First-principles data

We ran GAM on a (001) film of Ir2O2F3 (~11 Å thick, indexed on the ordered crystal's axes, outermost F replaced by Br) and found that its net magnetization is 0.1 μ_B/atom.
When the (010) surface of Cr2O3 [Immm] (5.8 Å film) is calculated with HSE06 (remark: not the ground state), the CBM depth below vacuum is 3.3 eV. In the lab, Cr2O3 (R-3c) shows an electron affinity of 3.93 eV.
We ran r2SCAN on a neutral missing Bi atom (6-fold site) in a sheet of Bi2Te3 (30-atom host supercell) and found that its calculated widest gap in the density of states around EF is 0.882 eV and its calculated E_gap (HOMO-LUMO) is 0.000 eV.
When NiAl2O4 [I41/amd] is calculated with HISS, the largest single-site spin moment (m_max) is 1.747 μB.
When a (100)-oriented surface of SrVCoP2 [I-4m2] (5.7 Å thick film) is calculated with PBEsol, the calculated band-gap energy is 0.0 eV.
We ran HSE06 on Ti-site vanadium in Cs2TiF6 [Fm-3m] (1/4 substitution) (remark: doubtful: the cells may be in different spin or electronic states, so their differences needn't come from the stated change) and found that its calculated widest gap in the density of states around EF is 3.372 eV.
When a (11-20)-oriented surface of ScPdSi [P-6m2] (10.6 Å thick film) is calculated with r2SCAN-L, the calculated band-gap energy is 0.0 eV. Measurements on bulk ScPdSi (Pnma) find a band gap of 0 eV (a metal, no gap).
When Al-site Zn (next to 8 Al and 6 Cr) in Cr4Al3 [I4/mmm] (1/15 substitution) is calculated with PBEsol, the D(E) averaged from about 0.4 eV below to about 0.4 eV above EF is 0.596 states/eV per atom, the electron spin polarization in an energy window around EF is 0.85 %, the net spin magnetic moment per cell is 3.426 μB and the largest single-site spin moment (m_max) is 0.779 μB.
When a (010)-oriented surface of CaIrO4 [P21/c] (10.3 Å thick film) is calculated with r2SCAN (remark: doubtful), the workfunction is 5.2 eV.
When the (11-20) surface of Mg3N2 [R-3c] (8.1 Å film) is calculated with PBEsol, the ionization potential is 3.0 eV.
We ran PBEsol+SOC on fcc Zr and found that its cell volume per atom is 22 Å³ per atom. As measured, Zr (Im-3m) has a volume of 23.72 Å³/atom (diffraction).
When Sn substituting for W (site 1 of 3) in W2N3 [Cm] (1 in 12) is calculated with BEEF-vdW (remark: doubtful: it includes the strain energy of another functional's geometry), the energy of substitution is 7.3 eV.